First-principles data

In₃Ga₄P₃As₄ in No. 160
functional: PET-OMat-S (machine-learned potential)
remark: without LO-TO splitting
highest zone-center phonon: 345 cm⁻¹

CaRh₃Ge₂ in No. 191, -3% strain along the [0001] axis, no transverse cell relaxation
functional: HISS
energy relative to the unstrained cell: 15.89 meV/atom
uniaxial stress, positive in tension: -10.58 GPa

InGaSSe, sheet, -0.75% biaxial strain in its plane
functional: GLLB-SC
electron effective mass: 0.36 electron masses

Hf2MnCo3 in R-3m, -1.5% biaxial strain in the (0001) plane
functional: PBEsol
volume: 12.9 Å³ per atom

Ba3NiRu2Ir3As6 in F222, +2.4% biaxial strain in the (100) plane, other dimensions held
functional: HISS
density of states within about 0.4 eV of the Fermi level: 0.437 states/eV per atom

Mo₂Co₃Al in No. 65
functional: r²SCAN
longest distance from Al to its first shell of neighbours: 2.701 Å

MgLi₂SiSe₄ in No. 121
functional: PET-OMAD-S (machine-learned potential)
elastic constant C44: 15.89 GPa
Poisson's ratio (Hill average): 0.325
longitudinal speed of sound in a polycrystal: 4.057 km/s
transverse speed of sound in a polycrystal: 2.065 km/s
elastic Debye temperature: 242.1 K

La₂As₄O₈BrCl in No. 139
functional: MS0
hole mass (harmonic mean over directions): 0.980 m_e

TiV₂NbO₈ in No. 10, external pressure of 5 GPa
functional: HSE06
magnetic moment: 0.25 μB per atom

La₂Au₃AlSn₄ in No. 115
functional: PBEsol
calculated band gap: 0.00 eV

IrCu₈ in No. 139
functional: r²SCAN
formation energy: 0.04 eV per atom

C₃H₂F₆O₄S₂ in No. 4
functional: MACE-MPA-0+D3(BJ) (machine-learned potential)
volume: 13.6 Å³ per atom
experiment: volume = 13.13 Å³/atom (294 K, diffraction)

Ru₂IrCo₃Ni₂ in No. 47
functional: PBEsol
lattice constant a: 3.575 Å
lattice constant b: 3.604 Å
lattice constant c: 7.214 Å
density: 12.30 g/cm³
mean distance to the nearest neighbour: 2.512 Å
shortest distance from Ni to its first shell of neighbours: 2.496 Å

Zn₄Sn₂SeTe₅ in No. 156
functional: HSE06
remark: doubtful: it includes the strain energy of another functional's geometry
formation energy: -0.29 eV per atom

Ag₁₂CuIn₃ in No. 123
functional: PET-OMAD-S (machine-learned potential)
shear modulus (Hill average): 26.83 GPa
Young's modulus (Hill average): 73.98 GPa
elastic constant C11: 122.0 GPa
elastic constant C12: 92.49 GPa
elastic constant C13: 91.08 GPa
elastic constant C33: 122.1 GPa

C₁₀H₈BrN₃O₂ in No. 11
functional: HSE06+D3(BJ)
calculated band gap: 3.33 eV

Na₃P in No. 221
functional: HISS
bulk modulus: 15 GPa
experiment: Na3P (hexagonal Na3As-type, P63/mmc): bulk modulus = 26.5 GPa (powder, 300 K, XRD pressure-volume data)

Cd2ZnS2Se in Cmc21
functional: LDA
calculated band gap: 1.14 eV

V₂MoS₆ in No. 2
functional: HSE06
remark: doubtful: it includes the strain energy of another functional's geometry
formation energy: -0.89 eV per atom

VCu6In in P4/mmm
functional: r²SCAN
remark: not the ground state
density of states within about 0.2 eV of the Fermi level: 0.368 states/eV per atom
spin polarisation near the Fermi level: -24.13 %
shear modulus (Hill average): 38.22 GPa
Young's modulus (Hill average): 104.8 GPa
elastic constant C11: 178.3 GPa
elastic constant C12: 95.59 GPa

Rb3CoH6 in Fm-3m, -1.2% biaxial strain in the (111) plane
functional: r²SCAN
median energy of the optical transitions: 7.144 eV
energy relative to the unstrained cell: 0.797 meV/atom
mean in-plane stress, positive in tension: -0.606 GPa

CuPbF6 in P-3
functional: r²SCAN
density: 5.707 g/cm³
mean distance to the nearest neighbour: 1.996 Å
lattice constant a: 5.110 Å
lattice constant c: 14.85 Å

Mg₂Y₆N in No. 225
functional: PBEsol
volume: 25.8 Å³ per atom

Hf₃ZrS₈ in No. 166
functional: r²SCAN+D3(BJ)
volume: 22.8 Å³ per atom